Computed values

Compound; Symmetry; System; Method; Remark; Result; experimental value
monoclinic Zr4AgCu; No. 12; ε_biax = +2.25% in the (010) plane, all other strains zero; GGA-PBEsol; -; "electronic density of states near the Fermi level (within about 0.2 eV) 0.701 states/eV per atom; elastic strain energy 15.09 meV/atom; average of the two in-plane principal stresses (tension taken as positive) 5.319 GPa"; -
cubic CuAgO; No. 216; -; GGA-PBE; doubtful; electronic density of states near the Fermi level (within about 0.2 eV) 0.793 states/eV per atom; -
tetragonal RuNb2N3; No. 139; -; DFT-LDA; -; electronic density of states near the Fermi level (within about 0.2 eV) 0.508 states/eV per atom; -
monoclinic Ti2IrPdSi4; No. 6; -; GGA-PBE; -; electronic density of states near the Fermi level (within about 0.2 eV) 0.561 states/eV per atom; -
tetragonal Ti2CoCu; No. 123; -2% uniaxial strain parallel to [100]; GGA-PBEsol; -; "electronic density of states near the Fermi level (within about 0.2 eV) 1.139 states/eV per atom; Fermi velocity averaged over the Fermi surface 2.832 10⁵ m/s; elastic strain energy 2.429 meV/atom; uniaxial stress (tension positive) -2.649 GPa"; -
VTiSi; F-43m; -; r²SCAN; -; "electronic density of states near the Fermi level (within about 0.2 eV) 0.842 states/eV per atom; Fermi velocity averaged over the Fermi surface 3.122 10⁵ m/s; degree of spin polarisation around EF 5.84 %; maximum atom-resolved spin moment 2.682 Bohr magnetons"; -
rocksalt TiN; No. 225; -; r²SCAN+rVV10; -; "electronic density of states near the Fermi level (within about 0.2 eV) 0.405 states/eV per atom; Fermi velocity averaged over the Fermi surface 7.372 10⁵ m/s; Voigt–Reuss–Hill shear modulus 203.6 GPa; Young's modulus E in the Hill approximation 498.5 GPa; elastic stiffness c11 630.0 GPa; elastic stiffness c12 137.1 GPa"; shear modulus = 173 GPa (Brillouin scattering), Young's modulus = 440 GPa, C11 = 625 GPa (cubic), C12 = 165 GPa (cubic)
hexagonal TiSSe; No. 187; -; r²SCAN+rVV10; doubtful; electronic density of states near the Fermi level (within about 0.2 eV) 0.242 states/eV per atom; -
Ba2MnNiO6; P4/mmm; -1% uniaxial strain along [110]; GGA-PBEsol; -; "electronic density of states near the Fermi level (within about 0.2 eV) 0.968 states/eV per atom; degree of spin polarisation around EF 2.97 %; maximum atom-resolved spin moment 2.297 Bohr magnetons"; -
L12 Au3Ni; No. 221; -; GGA-PBE; doubtful; electronic density of states near the Fermi level (within about 0.2 eV) 0.655 states/eV per atom; -
tetragonal ordered Zr0.5Hf0.5N; No. 123; at the lattice parameters of ZrTiN2; GGA-PBEsol; -; "electronic density of states near the Fermi level (within about 0.2 eV) 0.272 states/eV per atom; Fermi velocity averaged over the Fermi surface 11.20 10⁵ m/s; Voigt–Reuss–Hill shear modulus 203.9 GPa; Young's modulus E in the Hill approximation 520.4 GPa; elastic stiffness c11 649.0 GPa; elastic stiffness c12 365.4 GPa"; -
orthorhombic TaVN2; No. 44; -1.5% uniaxial strain parallel to [010]; GGA-PBE; doubtful; electronic density of states near the Fermi level (within about 0.2 eV) 0.103 states/eV per atom; -
tetragonal SrBeTiPb2; No. 129; -; r²SCAN+rVV10; -; "electronic density of states near the Fermi level (within about 0.2 eV) 0.311 states/eV per atom; degree of spin polarisation around EF 23.78 %; maximum atom-resolved spin moment 1.381 Bohr magnetons"; -
hexagonal CaAgAs; No. 194; at the lattice parameters of SrAgAs; DFT-LDA; doubtful; electronic density of states near the Fermi level (within about 0.2 eV) 0.036 states/eV per atom; -
CoBi2Te4; -; sheet; GGA-PBEsol; -; "electronic density of states near the Fermi level (within about 0.2 eV) 0.418 states/eV per atom; degree of spin polarisation around EF 68.52 %; maximum atom-resolved spin moment 0.786 Bohr magnetons"; -
tetragonal Sr2TiCrO6; No. 123; (001)-plane biaxial strain: -2.25%; GGA-PBE; -; "electronic density of states near the Fermi level (within about 0.2 eV) 0.278 states/eV per atom; degree of spin polarisation around EF 97.57 %; maximum atom-resolved spin moment 1.838 Bohr magnetons; elastic strain energy 13.65 meV/atom; average of the two in-plane principal stresses (tension taken as positive) -8.566 GPa"; -
monoclinic Zr2TiNiSi4; No. 6; ε_biax = -3% in the (010) plane, all other strains zero; GGA-PBE; -; electronic density of states near the Fermi level (within about 0.2 eV) 0.510 states/eV per atom; -
monoclinic PtPd2Ni3Si3; No. 6; ε_biax = +2% in the (001) plane, all other strains zero; GGA-PBEsol; -; electronic density of states near the Fermi level (within about 0.2 eV) 0.259 states/eV per atom; -
AgSnF6; P-1; +1.5% biaxial strain in the (001) plane; GGA-PBEsol; -; "electronic density of states near the Fermi level (within about 0.2 eV) 0.735 states/eV per atom; elastic strain energy 1.057 meV/atom; average of the two in-plane principal stresses (tension taken as positive) 0.582 GPa"; -
Cu3ISn2N; R3m; on the lattice of Ni3ISn2N; GGA-PBEsol; -; electronic density of states near the Fermi level (within about 0.2 eV) 0.524 states/eV per atom; -
orthorhombic Ti2OTeCl2; No. 25; -; rev-vdW-DF2; -; electronic density of states near the Fermi level (within about 0.2 eV) 0.575 states/eV per atom; -
orthorhombic W2Ta3; No. 69; -2% uniaxial strain parallel to [100]; r²SCAN+D3(BJ); -; electronic density of states near the Fermi level (within about 0.2 eV) 0.828 states/eV per atom; -
tetragonal MnS; No. 129; P = 2 GPa; GGA-PBEsol; -; "electronic density of states near the Fermi level (within about 0.2 eV) 0.713 states/eV per atom; Fermi velocity averaged over the Fermi surface 2.620 10⁵ m/s; degree of spin polarisation around EF -17.13 %; maximum atom-resolved spin moment 1.169 Bohr magnetons; enthalpy difference with respect to the NiAs-type structure 19.88 meV/atom"; MnS (α, Fm-3m) at ambient pressure: ordered moment = 5 μB (for Mn, low temperature, neutron diffraction)
hexagonal ZrN; No. 194; (0001)-plane biaxial strain: -0.8%; GGA-PBEsol; -; "electronic density of states near the Fermi level (within about 0.2 eV) 0.271 states/eV per atom; elastic strain energy 3.048 meV/atom; average of the two in-plane principal stresses (tension taken as positive) -4.819 GPa"; -
hexagonal CoPd; No. 187; -; PW91; -; "electronic density of states near the Fermi level (within about 0.2 eV) 1.109 states/eV per atom; Fermi velocity averaged over the Fermi surface 3.156 10⁵ m/s; degree of spin polarisation around EF -75.54 %; maximum atom-resolved spin moment 1.917 Bohr magnetons"; CoPd (alloy, Fm-3m): ordered moment = 2 μB (for Co, neutron diffuse scattering)
tetragonal Zn3Ge2; No. 127; P = 16 GPa; GGA-PBEsol; -; electronic density of states near the Fermi level (within about 0.2 eV) 0.332 states/eV per atom; -
tetragonal MnFe; No. 123; -; GGA-PBEsol; doubtful; "electronic density of states near the Fermi level (within about 0.2 eV) 1.458 states/eV per atom; Fermi velocity averaged over the Fermi surface 3.230 10⁵ m/s"; -
TaCo7; P4/mmm; -; DFT-LDA; -; "electronic density of states near the Fermi level (within about 0.2 eV) 1.049 states/eV per atom; degree of spin polarisation around EF -62.98 %; maximum atom-resolved spin moment 1.843 Bohr magnetons"; -
hexagonal ordered Ba0.5Sr0.5TiS3; No. 187; -; DFT-LDA; doubtful; electronic density of states near the Fermi level (within about 0.2 eV) 0.245 states/eV per atom; -
rhombohedral IrPt2NiSi2; No. 166; -; DFT-LDA; -; electronic density of states near the Fermi level (within about 0.2 eV) 0.606 states/eV per atom; -
Ag2Sn3; P-3m1; -; DFT-LDA; -; electronic density of states near the Fermi level (within about 0.2 eV) 0.450 states/eV per atom; -
hexagonal Ag2AuNbO4; No. 187; -; GGA-PBEsol; doubtful: the k-mesh, or the interpolation on it, may be too coarse; electronic density of states near the Fermi level (within about 0.2 eV) 0.174 states/eV per atom; -